Computed values

When the B0.9Ti0.1O1.55–InGaAs2 interface is calculated with r²SCAN with hybrid band edges (remark: a learned potential made the glass; this method failed its lab check), the conduction band offset (B0.9Ti0.1O1.55 relative to InGaAs2) is 3.968 eV and the valence band offset (barrier for holes) is 4.183 eV.
When the WSe2(0001)/As2Se3(010) heterointerface is calculated with r²SCAN+rVV10 with HSE06 band edges, the valence band offset of WSe2 with respect to As2Se3 is 0.49 eV and the conduction band offset of WSe2 with respect to As2Se3 is -0.06 eV.
When a film of Pd(111) on Si-ended X1 oxyorthosilicate-type La2SiO5(010) is calculated with r²SCAN+rVV10 with HSE06 band edges, the n-type Schottky barrier height is 3.06 eV.
When Im-3m W(110) on P-4m2 CdZnTe2(100) [zincblende (110)] is calculated with r²SCAN+rVV10 (remark: this method failed a lab check: work of separation), the work of separation is 1.86 J m-2.
When MgSiAs2 in I-42d is calculated with dielectric-dependent hybrid r²SCAN, the calculated SOC-corrected band gap is 2.00 eV. In experiments on it, the band gap is 1.83 eV.
When ZnSnF6(01-12) grown on Ho2O3(100) is calculated with r²SCAN+rVV10, the work of separation is 1.51 J m-2, the minimum distance across the interface d_min is 1.89 Å and the interface dipole is 0.93 eV.
We ran r²SCAN+rVV10 with HSE06 band edges on Pmmn RuB2(001) on Pcca BiGaO3(010) (remark: this method failed a lab check: a barrier's change between two metals on one substrate) and found that its n-type Schottky barrier height is 0.30 eV and its p-type Schottky barrier height is 2.64 eV.
We ran r²SCAN with HSE06 band edges on crystalline Ag on top of ZrO2, interfacial oxygen 2 nm⁻² (remark: a learned potential made the glass; doubtful) and found that its p-type Schottky barrier height is 2.598 eV.